DFT results

compound, space group, system, method, V/N [Å3/atom], expt.
Nb₂MoSe₄Te₂, P3m1, uniaxially strained by -0.5% along [1-100], rev-vdW-DF2, 23.8, -
Pd9CuSn2, P4/mmm, +2% uniaxial strain along [110], PET-OMat-S (machine-learned potential), 15.9, -
HfSiO4, Cmmm, -, HSE06 hybrid DFT, 10.0, HfSiO4 (I41/amd): volume = 10.73 Å³/atom (diffraction)
Fr₃RbK₂Bi₂, P3m1, -, PET-MAD-S 1.6 (machine-learned potential), 52.9, -
Hf3TiRu2, Amm2, -, GGA-PBEsol, 17.3, -
TlPbI2Br, Pmmm, at 1 GPa, GGA-PBEsol, 38.7, -
MoRu₃, Pmm2, -, MS-PBEl, 14.0, -
ZnBiP, P3m1, -, GGA-PBEsol, 20.8, -
Cd₂Hg₂STe₃, P3m1, biaxially strained by -1% in the (0001) plane, GGA-PBEsol, 31.6, -
Ir₃Au, P4/mmm, -, r2SCAN meta-GGA, 15.1, -
Mg₆TiO₈, Fm-3m, -, r2SCAN+rVV10, 9.9, -
LiBaCoH6, F-43m, -, HSE06 hybrid DFT, 11.4, -
ZrTiPd₂Si₄, Pm, -, PET-OMat-S (machine-learned potential), 15.7, -
In2GeS4, I-4m2, at 4 GPa, GGA-PBEsol, 19.8, -
K3NaAg2SbBi, Pm, Pm order with 52% unlike pairs, GGA-PBEsol, 32.1, -
Mo₅Co₃Ni₂, Cm, under an applied pressure of 10 GPa, r2SCAN+rVV10, 12.3, -
InGa₄As₃Bi₂, R3m, -, GGA-PBEsol, 27.3, -
Ta₈Co₂AlGa, P422, biaxially strained by -2% in the (001) plane, GGA-PBEsol, 15.6, -
Mo₃B₄, Immm, -, MACE-MPA-0 (machine-learned potential), 9.7, -
Rb₃RhO₄, I4/mmm, uniaxially strained by -1% along [100], r2SCAN meta-GGA, 19.6, -
Sr₃SnHf₂O₉, P4/mmm, under an applied pressure of 1.5 GPa, r2SCAN meta-GGA, 13.6, -
PdCu₂Zn₂, R-3m, -, PET-OMat-S (machine-learned potential), 13.4, -
Mo₂As₃, C2/m, biaxially strained by +0.8% in the (001) plane, GGA-PBEsol, 17.1, -
TaWN₂, P-3m1, -, GGA-PBEsol, 10.3, -
C₆H₁₆Ga₂Cl₄N₂, P-1, -, r2SCAN+D3(BJ), 11.3, -
Sc₂FeAl₄Ga₂, I4/mmm, -, vdW-DF-cx, 17.0, -
C₄H₉PO₄S, Pc, -, r2SCAN+D3(BJ), 10.6, -
Lu₆Te₂S, C2/m, -, PET-MAD-S 1.6 (machine-learned potential), 27.3, -
Hf₂Zr₃N₄, P-3m1, -, GGA-PBEsol, 12.9, -
Gd₃ZrO, P-4m2, -, HSE06 hybrid DFT, 24.0, -
Ba2TiMoO6, Fm-3m, -, r2SCAN meta-GGA, 13.0, -
titanium(IV) nitride (Ti₃N₄), Pnma, -, GGA-PBEsol, 9.8, -